Calculated properties

At the r2SCAN meta-GGA level, Ti2CrWMn2 (space group P4mm) (1 + 1 superlattice) shows a volume of 13.3 Å³/atom.
According to GGA-PBEsol, Mn2Ir5Rh5 (space group Pmma) (2 + 2 superlattice) has a volume of 13.5 Å³/atom.
At the rev-vdW-DF2 level, NbS4W (space group R-3m, #166) (2/2 SL) shows a volume of 18.7 Å³/atom.
According to GGA-PBEsol, Sc2AsBi (space group R-3m) has a volume of 22.8 Å³/atom.
According to r2SCAN meta-GGA, Ni2CuPb (space group Pmmn) has a volume of 13.8 Å³/atom.
At the r2SCAN meta-GGA level, H2KO6RbS2 (space group P-1, #2) (2/2 SL) shows a volume of 14.2 Å³/atom.
According to HSE06 hybrid DFT, antifluorite dimagnesium carbide has a volume of 13.2 Å³/atom.
At the DFT-LDA level, 2H-silicon carbide (space group P63mc, #186) shows a volume of 10.2 Å³/atom. Measurements on it find a volume of 10.34 Å³/atom (diffraction).
According to HSE06 hybrid DFT, AlNi2Ta (space group Fm-3m, #225) has a volume of 13.1 Å³/atom.
According to DFT-LDA, Cu2MgS2Se2Sn (space group P2, #3) (1/1 SL) has a volume of 21.1 Å³/atom.
According to GGA-PBEsol, GaHf2Ni2Pd2Zn (space group P-4m2, #115) (2/2 SL) has a volume of 14.7 Å³/atom.
According to PET-OMAD-S (machine-learned potential), PtSe2 (space group Pa-3) has a volume of 19.3 Å³/atom. Experimentally, PtSe2 (P-3m1) has a volume of 20.18 Å³/atom (diffraction).